Th$_3$Be$_2$Ge$_3$H in P$\bar{6}$2m, #189 was studied in DFT-r2SCAN, where its volume equals 20 Å³/atom.
Within r2SCAN+rVV10, Cs$_2$PbClF$_3$ in I4mm, #107 is found to have a volume of 27 Å³/atom.
RbLiCrO$_4$ in P31c, #159 was studied in r2SCAN+rVV10, where its magnetic moment equals 0.0 μB/atom.
PbBiO2I in I4mm was studied in at 0 K, r2SCAN+rVV10, where its largest clamped Pockels coefficient r equals 6.84 pm/V, its largest clamped n³r equals 112.3 pm/V and its clamped n³r over the permittivity along the field in the best direction equals 3.50 pm/V.
BeW$_2$O$_7$ in Pnn2, #34 was studied in DFT-PBE, where its magnetic moment equals 0.0 μB/atom.
Experimentally, Tl2MoO4 (P-3m1) has a volume of 19.68 Å³/atom (350 K, diffraction). Tl2MoO4 in P-1 was studied in r2SCAN+rVV10, where its volume equals 18 Å³/atom.
Within r2SCAN+D4, Ti$_5$Te$_2$ in I4/mmm, #139 (remark: the magnetic order is undecided) is found to have a magnetic moment of 0.0 μB/atom.
LiMg$_2$Tl in Fm$\bar{3}$m, #225 was studied in PBEsol with the coupling to phonons, where its Sommerfeld coefficient γ equals 4.15 mJ/(mol K²).
Within DFT-r2SCAN, RbPb(CO$_3$)F in P$\bar{6}$m2, #187 is found to have a volume of 17 Å³/atom.
Within isotropic Eliashberg theory in PBEsol, SrCoB in P4/nmm, #129 is found to have a superconducting temperature by isotropic Eliashberg theory of 0.0 K.
Experimentally, HfBe2 (P6/mmm) has a density of 8.322 g/cm³ (X-ray density). HfBe$_2$ in P6$_3$/mmc, #194 was studied in DFT-r2SCAN, where its density equals 8.33 g/cm³, its cohesive energy equals 4.86 eV/atom and its states at Fermi level equals 0.216 per eV per atom.
KSnF$_3$ in Imm2, #44 was studied in DFT-r2SCAN, where its theoretical band gap equals 4.3 eV.
Within DFT-r2SCAN, Ca2IrAl in R3m (wavelength: 633, thickness: 10) is found to have a least plasma energy over polarisations of 3.89 eV, a reflectance at 633 nm of 37 %, a plasmonic quality −ε1/ε2 at 633 nm of 0.00, a lightness L* of 72, a redness a* of -6 and a yellowness b* of -9.
monoclinic Y$_2$WO$_6$ was studied in DFT-HSE06, where its magnetic moment equals 0.0 μB/atom.
Within DFT-r2SCAN, BaTlSn$_4$ in P6/mmm, #191 is found to have a density of 7.29 g/cm³, an energy above competing phases of 58 meV/atom, a cohesive energy of 3.15 eV/atom and a states at Fermi level of 0.44 per eV per atom.
Within r2SCAN+rVV10, LaYON in R3m, #160 is found to have a formation energy of -2.6 eV/atom.